Simulation summary

Compound & Symmetry & Case & Functional & Remark & Atomic volume [Å³ per atom] & expt. \\
\hline
orthorhombic Cd₂AsN₃ & Cmc2₁ & - & HSE06 & - & 14.1 & - \\
monoclinic Cu₂TlAlSe₄ & C2 & - & PBEsol & - & 23.2 & - \\
α-MgCl₂ & - & - & rev-vdW-DF2 & - & 22.1 & volume 21.88 Å³/atom (diffraction) \\
BaSrHgSi & F-43m & - & BEEF-vdW & - & 32.7 & - \\
orthorhombic ordered Ba₀.₅Sr₁.₅Cd₂Bi₂S & Amm2 & P = 6 GPa & optPBE-vdW & - & 29.1 & - \\
orthorhombic TaFeB & Cmcm & P = 8 GPa & HSE06 & - & 11.2 & - \\
tetragonal YBa₂Ag₃O₆ & P4/mmm & P = 8 GPa & MACE-MPA-0 (machine-learned potential) & - & 16.3 & - \\
Mg5Zn & Amm2 & +2% biaxial strain in the (100) plane & HSE06 & - & 21.9 & - \\
monoclinic BClBrI & P2₁/m & ε_biax = +1% in the (010) plane & r2SCAN+D3(BJ) & - & 33.1 & - \\
monoclinic C₁₂H₁₀Se₂ & P2₁/c & - & r2SCAN+D3(BJ) & - & 11.6 & - \\
orthorhombic C₄H₁₆Cl₆N₂Pt & Immm & P = 8 GPa & r2SCAN+D3(BJ) & doubtful: the cell isn't fully relaxed & 9.7 & - \\
monoclinic ordered Rh₅Sn₀.₅Ge₂.₅ & Pm & ε_biax = +3% in the (001) plane & PET-OMat-S (machine-learned potential) & - & 15.2 & - \\
C14H24Ge2 & C2/m & at 4 GPa & HSE06+D3 & - & 8.2 & - \\
Pd2Fe3Co2 & Imm2 & - & MACE-MPA-0 (machine-learned potential) & - & 12.9 & - \\
Cd2Mg6S5Te3 & P3m1 & +1% biaxial strain in the (0001) plane & HSE06 & - & 27.4 & - \\
hexagonal TiS & P6̄m2 & ε_biax = +2.4% in the (112̄0) plane & GFN1-xTB (tight binding) & - & 16.2 & unstrained TiS (R-3m): volume 14.86 Å³/atom (diffraction) \\
HgZn3SSe3 & Cm & - & PBEsol & - & 23.0 & - \\
tetragonal Be₂SnPbSb₄ & I4̄ & - & optPBE-vdW & - & 29.8 & - \\
monoclinic C₅FeO₅ & C2/c & - & MACE-MPA-0+D3(BJ) (machine-learned potential) & - & 16.3 & volume 16.01 Å³/atom (diffraction) \\
tetragonal ordered Cs₀.₅Rb₀.₅CaSb & P4mm & - & PET-OMat-S (machine-learned potential) & - & 43.0 & - \\
tetragonal IrCoNi₄Al₆ & I4mm & - & HSE06 & - & 12.0 & - \\
monoclinic Cu₂P₂O₇ & P2₁/c & - & r2SCAN & - & 10.8 & Cu2P2O7 (C2/m): volume 10.91 Å³/atom (diffraction) \\
trigonal ordered In₀.₅Ga₀.₅P₀.₂₅Sb₀.₇₅ & P3m1 & P = 2 GPa & r2SCAN & - & 28.7 & - \\
orthorhombic Ti₅Ir₆Al & Immm & - & HSE12 & - & 14.5 & - \\
rhombohedral LaNi₄Sb₂ & R3̄m & - & r2SCAN & - & 17.6 & - \\
tetragonal SrPdSn₃ & I4mm & - & PBEsol & - & 25.7 & volume 25.77 Å³/atom (diffraction) \\
Ag2ZnSnSe3Te & Cm & - & HSE06 & - & 27.9 & - \\
orthorhombic LiSb₃O₄Br₂ & Amm2 & ε_biax = +2% in the (100) plane & HSE06 & - & 18.3 & - \\
V2CrS4Se2 & P3m1 & - & rev-vdW-DF2 & - & 18.1 & - \\
monoclinic ordered TaRhAs₀.₇₅P₀.₂₅ & Pm & - & PET-OMat-S (machine-learned potential) & - & 15.3 & - \\
tetragonal TiNi₂Pt & P4/mmm & - & PET-OMat-S (machine-learned potential) & - & 13.0 & - \\
Sr2MnMoO6 & I4/m & - & PBEsol & doubtful & 11.6 & Sr2MnMoO6 (P21/c): volume 12.81 Å³/atom (diffraction) \\